{"formula": "Rh36IrSn23", "sg": "R3", "xc": "r2SCAN", "volume [Å³ per atom]": 17.7}
{"formula": "tetragonal K3NaSn3Se8", "sg": "P4/nbm, #125", "xc": "r²SCAN+rVV10", "volume [Å³ per atom]": 30.0}
{"formula": "tetragonal Gd2HgS4", "sg": "I-42d, #122", "xc": "r2SCAN", "volume [Å³ per atom]": 25.4}
{"formula": "BaBiHf7O16", "sg": "P1", "xc": "r2SCAN", "volume [Å³ per atom]": 12.9}
{"formula": "rhombohedral dipotassium magnesium dicarbonate (K2Mg(CO3)2)", "sg": "R-3m, #166", "xc": "r²SCAN+rVV10", "volume [Å³ per atom]": 11.7}
{"formula": "hexagonal Fe2BP3O12", "sg": "P6_3/m, #176", "xc": "r²SCAN+U", "volume [Å³ per atom]": 11.6, "experiment": "volume = 11.49 Å³/atom (293 K, diffraction)"}
{"formula": "Ti5Se4", "sg": "I4/m", "case": "no spin", "xc": "r2SCAN", "volume [Å³ per atom]": 18.2}
{"formula": "monoclinic Ba15MgHf4Ti12O48", "sg": "Cm, #8", "xc": "HSE06", "volume [Å³ per atom]": 13.3}
{"formula": "monoclinic AgHgSbSe2", "sg": "P2_1/m, #11", "xc": "r²SCAN+rVV10", "volume [Å³ per atom]": 28.4}
{"formula": "Mg3InN", "sg": "Pm-3m", "xc": "r2SCAN", "volume [Å³ per atom]": 16.6}
{"formula": "rhombohedral CuAu31S16", "sg": "R-3m, #166", "xc": "B3LYP", "volume [Å³ per atom]": 26.1}
{"formula": "hexagonal Sr3Co(CN)3", "sg": "P6_3/m, #176", "xc": "r²SCAN+rVV10", "volume [Å³ per atom]": 17.4}